DFT results

Calculations on a sheet of rhombohedral GaSbSe2Te (space group R3m, rhombohedral) (2 layers thick) with r2SCAN+D3(BJ) (remark: doubtful: so small a gap may close between the k-points) yield a calculated band gap of 0.1 eV.

Calculations on Nb2W2S7Se (space group Pm) with r2SCAN yield a calculated band gap of 0.0 eV.

Calculations on orthorhombic SnGeO4 (space group Cmmm, orthorhombic) with PBE yield a calculated band gap of 0.7 eV.

With HSE06, we obtain for orthorhombic HfTi3O8 (space group C222, orthorhombic) a calculated band gap of 3.8 eV.

Calculations on the (110) surface of C (space group Fd-3m) (3.8 Å film, hydrogen-capped) with LDA yield a calculated band gap of 2.8 eV. In experiments on bulk C (diamond, Fd-3m), the band gap is 5.47 eV (300 K).

With revPBE, we obtain for the (0001) surface of hcp Rh (space group P63/mmc) (4.4 Å film) a calculated band gap of 0.0 eV. As measured, bulk Rh (Fm-3m) has a band gap of 0 eV (a metal, no gap).

Calculations on tetragonal W2Mo (space group I4/mmm, tetragonal) with PW91 yield a calculated band gap of 0.0 eV.

With HSE06@PBE, we obtain for the (0001) surface of α-quartz germania (7.7 Å slab) a calculated band gap of 4.2 eV. In experiments on bulk GeO2 (hexagonal, quartz type, P3121), the band gap is 6.6 eV.

With r2SCAN, we obtain for the (110) surface of tetragonal CoCuAl (space group I4mm, tetragonal) (6.0 Å slab) a calculated band gap of 0.0 eV.

With PBEsol, we obtain for the (010) surface of orthorhombic Fe3Co2 (space group Fmmm, orthorhombic) (7.9 Å slab) a calculated band gap of 0.0 eV.

Calculations on a (11-20) film of MgZnSe2 (slab thickness of about 10 Å) with HSE06@PBE yield a calculated band gap of 3.3 eV.

Calculations on monoclinic Ta3SbN4O4 (space group Cm, monoclinic) with PBE yield a calculated band gap of 2.1 eV.